r2SCAN+D3(BJ) gives C3H9ClGe in P2_1/m, monoclinic (at 4 GPa) an electron effective mass of 1.25 electron masses.
HSE06 predicts that Ba5Sn in P4/mmm, tetragonal has a calculated band gap of 0.00 eV.
M05-2X gives SiSn in I-4, tetragonal (+1.6% biaxial strain in the (001) plane) a calculated band gap of 2.45 eV.
r2SCAN gives MgHCl in P6_3/mmc, hexagonal (+2.25% biaxial strain in the (11-20) plane) a lattice constant a of 4.421 Å, a lattice constant c of 7.246 Å, a density of 1.687 g/cm³, a mean distance to the nearest neighbour of 2.045 Å, a shortest distance from H to its first shell of neighbours of 1.812 Å and a longest distance from H to its first shell of neighbours of 1.812 Å.
HSE06 predicts that La4AgZn2Al in C2, monoclinic has a density of states within about 0.4 eV of the Fermi level of 0.733 states/eV per atom.
r2SCAN predicts that strontium nickel tungstate in I4/m, tetragonal (+2% uniaxial strain along [001], other dimensions held) (remark: doubtful) has a hole mass (harmonic mean over directions) of 0.771 m_e.
PBEsol predicts that Mo2Co5Ni in Amm2, orthorhombic has a density of states within about 0.2 eV of the Fermi level of 0.890 states/eV per atom, a spin polarisation near the Fermi level of -15.49 % and a largest spin moment on one atom of 0.234 μB.
r2SCAN-L gives InScPt2Ga2 in P-3m1, trigonal a volume of 17.6 Å³ per atom.
PET-MAD-S 1.6 (machine-learned potential) predicts that Cu3SbS4 in P-43m, cubic has a formation energy of -0.03 eV per atom. As measured, Cu3SbS4 (I-42m) has a formation enthalpy of -248 kJ/mol (powder, 298 K, EMF).
HSE06 predicts that LiTiCoSn in F-43m (remark: without LO-TO splitting) has a highest zone-center phonon of 472 cm⁻¹.
SCAN+rVV10 predicts that V4W4Sn in Imm2, orthorhombic (at 8 GPa) has a density of states within about 0.2 eV of the Fermi level of 0.887 states/eV per atom.
HSE06 predicts that Sn3HfSSe7 in Cm has a calculated band gap of 0.55 eV.